DFT results

rhombohedral Al3 Co3 Pt2 [R-3m, no. 166], on the lattice of Co3Pt2Ni3 / DFT (r2SCAN) / net magnetic moment: 0.63 μB per atom
C5H4Br2OS2 [C2/c] / r2SCAN+D3(BJ) / lowest optical phonon at the zone centre (negative if imaginary): 42.26 cm⁻¹
Ag3SnTe4 [Pmn21] / mBEEF / density of states within about 0.4 eV of the Fermi level: 0.492 states/eV per atom
SrAg2 [P6/mmm] / DFT (PBEsol) / elastic constant C13: 28.77 GPa / elastic constant C33: 42.85 GPa / elastic constant C44: 20.85 GPa / Poisson's ratio (Hill average): 0.320 / longitudinal speed of sound in a polycrystal: 3.243 km/s / transverse speed of sound in a polycrystal: 1.669 km/s
tetragonal ordered Mg0.25Cd0.5Zn0.25Te [P-42m, no. 111] / DFT (PBEsol) (remark: without LO-TO splitting) / highest zone-center phonon frequency: 254 cm⁻¹
Cr3Ir [Pm-3n], +3% biaxial strain in the (001) plane / DFT (PBEsol) / density of states within about 0.2 eV of the Fermi level: 1.563 states/eV per atom / energy relative to the unstrained cell: 33.30 meV/atom / mean in-plane stress, positive in tension: 14.40 GPa
orthorhombic Se5 Ta1 [Cmcm, no. 63], +0.5% biaxial strain in the (100) plane / mBEEF / density of states within about 0.4 eV of the Fermi level: 0.313 states/eV per atom
rhombohedral ordered Cd0.6Hg0.4S0.2Se0.8 [R3m, no. 160] / MACE-MPA-0 (machine-learned potential) (remark: without LO-TO splitting) / highest zone-center phonon frequency: 247 cm⁻¹
tetragonal N1 Nb1 O2 Sr1 [P4/mmm, no. 123] / PET-MAD-S 1.6 (machine-learned potential) / shear modulus (Hill average): 112.5 GPa / Young's modulus (Hill average): 278.5 GPa / energy relative to the Ima2 structure: 84.65 meV/atom / Poisson's ratio (Hill average): 0.238 / longitudinal speed of sound in a polycrystal: 7.579 km/s / transverse speed of sound in a polycrystal: 4.446 km/s
tetragonal Mn1 Ni1 Ta2 [P4/mmm, no. 123], on the lattice of Ta2MnRu / DFT (LDA) / density of states within about 0.2 eV of the Fermi level: 0.992 states/eV per atom / mean Fermi velocity: 3.020 10⁵ m/s
ZrTiSiGe [Pmmm] / rev-vdW-DF2 / density of states within about 0.2 eV of the Fermi level: 0.528 states/eV per atom / mean Fermi velocity: 3.653 10⁵ m/s
W2S3Se [R3m] / DD-r2SCANH+SOC / calculated smallest direct gap: 1.878 eV
cubic Al1 Ni1 Pt1 Ru1 [F-43m, no. 216] / MVS / mean Fermi velocity: 1.482 10⁵ m/s
Ti4Mn3Rh [P4/mmm], -4.5% uniaxial strain along [110] / MACE-MPA-0 (machine-learned potential) / energy relative to the unstrained cell: 14.93 meV/atom / uniaxial stress, positive in tension: -7.670 GPa
triclinic C4H20B4Cl2N2O6 [P-1, no. 2], at 2 GPa / r2SCAN+D3(BJ) / volume: 8.2 Å³ per atom
monoclinic Au7 In2 Ni2 [C2/m, no. 12], on the lattice of Au7Ag2In2 / DFT (r2SCAN) / density of states within about 0.4 eV of the Fermi level: 0.487 states/eV per atom / spin polarisation near the Fermi level: -37.64 % / largest spin moment on one atom: 0.820 μB
tetragonal La2 Pb1 Ru2 Si1 [P4mm, no. 99] / DFT (PBEsol) / formation energy: -0.49 eV per atom
Fe5Al3 [Im-3m], +1% biaxial strain in the (001) plane / DFT (PBEsol) / volume: 11.3 Å³ per atom
orthorhombic selenium(IV) oxide [Pmc21, no. 26], +1.5% biaxial strain in the (100) plane / r2SCAN+D3(BJ) / volume: 14.4 Å³ per atom [experiment: unstrained SeO2 (P42/mbc): volume = 14.65 Å³/atom (173 K, diffraction)]
V4Pd4AgAu3 [C2], +1% biaxial strain in the (001) plane / DFT (r2SCAN) / density of states within about 0.4 eV of the Fermi level: 0.839 states/eV per atom / spin polarisation near the Fermi level: 42.12 % / largest spin moment on one atom: 1.733 μB
monoclinic As1 In4 N1 P2 [Pm, no. 6] / PET-OMAD-S (machine-learned potential) / bulk modulus: 70 GPa
Sr6AsP2At3 [C2/c] / HSEsol / energy relative to the C2/m order with 67% unlike pairs: 0.000 meV/atom
hexagonal lithium niobite [P63/mmc, no. 194], +1.5% uniaxial strain along [1-100] / DFT (PBEsol) / mean electron effective mass: 1.32 electron masses
monoclinic Ag1 Al8 Ir1 Pt4 [P2/m, no. 10] / DFT (r2SCAN) / elastic Debye temperature: 367.8 K